Computed values

Q: What does HISS+SOC give for the (11-20) facet of PbAgLa [P6_3mc] (9.7 Å film)?
A: The computed E_gap is 0.00 eV.

Q: What does r2SCANh give for monoclinic LaS2?
A: The computed E_gap is 1.42 eV.

Q: What does HSE12s give for Zn2MgO3 [P-3m1]?
A: The computed E_gap is 4.23 eV.
As measured, Zn2MgO3 (alloy, P63mc) has a band gap of 3.99 eV (film, optical transmission).

Q: What does GGA-PBEsol give for the (100) facet of Co5V [Cmmm] (8.7 Å film) (remark: doubtful)?
A: The computed E_gap is 0.00 eV.